NiPdZn10 (Imm2, no. 44), +2.25% strain applied along the [010] axis by MS-B86bl => near-Fermi-level density of states (DOS, window half-width ≈ 0.4 eV) 0.284 states/eV per atom
CaPtGa6 (P4/mmm, no. 123) by PBEsol => ΔE_f -0.48 eV per atom
C4H24Cl2N8NiO8Se4 (P-1, no. 2), at the lattice parameters of C4H24Cl2N8NiO8S4 by PBEsol => maximum local spin moment 1.498 Bohr magnetons
Cu10AlIn (P-62m), +1% biaxial strain in the (0001) plane by PBEsol => near-Fermi-level density of states (DOS, window half-width ≈ 0.4 eV) 0.286 states/eV per atom, strain energy per atom 1.888 meV/atom, mean in-plane stress σ_∥ (positive = tensile) 2.668 GPa
Ta5Pd2 (I4/mmm, no. 139), +3.6% strain applied along the [100] axis by EAM (force field) => strain energy per atom 7.046 meV/atom, uniaxial tensile stress (negative in compression) 3.757 GPa
Mg4WTe3O16 (C2, no. 5), (001)-plane biaxial strain: -3%, cell clamped out of plane by PBEsol => calculated smallest valence-to-conduction band gap at the same k-point 2.425 eV
CsNaMnH6 (F-43m, no. 216) by N12-SX => m_e* 2.67 m0
ZnTe (P63/mmc) by rSCAN => volume 23.7 Å3/atom; vs experiment: ZnTe (F-43m): volume 28.08 Å³/atom (diffraction)
Ti2Br5I (Amm2, no. 38) by LDA => volume 27.1 Å3/atom
VNO2Cl6 (Cmmm, no. 65) by MACE-MPA-0+D3(BJ) (machine-learned potential) (remark: without LO-TO splitting) => highest phonon wavenumber at q = 0 (without LO–TO splitting) 2325 cm^-1
CdZn5Se4Te2 (P31m, no. 157) by r2SCAN => calculated smallest valence-to-conduction band gap at the same k-point 1.445 eV
Ca2BiTaO6 (Fm-3m, no. 225) by PBE0@PBE => calculated smallest valence-to-conduction band gap at the same k-point 3.744 eV
Mo2Re2S3Te5 (P3m1, no. 156) by PBEsol => near-Fermi-level density of states (DOS, window half-width ≈ 0.4 eV) 0.497 states/eV per atom, spin polarization near E_F 4.29 %, maximum local spin moment 0.219 Bohr magnetons
CoCuAs (P4/nmm, no. 129) by PBEsol => ΔE_f -0.15 eV per atom
C18H12IN3O3 (P-1, no. 2) by rVV10 => ΔE_f -0.15 eV per atom
Cd3Mg2Se4Te (Imm2) by HSE06 => volume 29.0 Å3/atom
Ba4PtNi (C2/m, no. 12) by r2SCAN => mean distance between the nickel site and the 6 closest atoms 3.098 angstrom
C10H8N2S2 (P21/c, no. 14), 3 GPa by GW (G₀W₀@r²SCAN) => calculated smallest valence-to-conduction band gap at the same k-point 4.527 eV
CoPtNi3Al3 (P4mm, no. 99) by MACE-MPA-0 (machine-learned potential) => volume 12.2 Å3/atom
perovskite MgGeO3 (Pnma) by rev-vdW-DF2 => volume 9.4 Å3/atom; vs experiment: MgGeO3 (C2/c): volume 10.88 Å³/atom (293 K, diffraction)
MgPd2 (Pnma, no. 62) by HISS => volume 15.4 Å3/atom
Ti2Hf2O7 (C2/m), on the lattice of Lu2Hf2O7 by PBEsol => near-Fermi-level density of states (DOS, window half-width ≈ 0.4 eV) 0.488 states/eV per atom, spin polarization near E_F 95.33 %, maximum local spin moment 0.883 Bohr magnetons
Sn2HfPbO6 (P4mm, no. 99) by r2SCAN => volume 13.9 Å3/atom
C24H18N6 (P-1), at 1 GPa by HSEsol => calculated energy gap 0.48 eV